DFT results

B3 K1 Na2 O6 (space group Cc) was studied in DFT (r2SCAN), where its energy relative to competing phases equals 16 meV/atom.
P2 Se6 Th1 (space group P4_2/m) was studied in r²SCAN+rVV10, where its average volume per atom equals 29.0 Å^3/atom.
Within r²SCAN+rVV10, alpha-quartz BeF2 is found to have a lowest zone-center optical phonon frequency of 102 cm-1 and a highest zone-centre phonon wavenumber with the longitudinal-optical (LO) correction of 1005 cm-1.
Pt1 Rb2 S2 (space group Immm) was studied in hybrid DFT (HSE06), where its average volume per atom equals 26.6 Å^3/atom. As measured, Pt1 Rb2 S2 (Immm) has a volume of 26.33 Å³/atom (diffraction).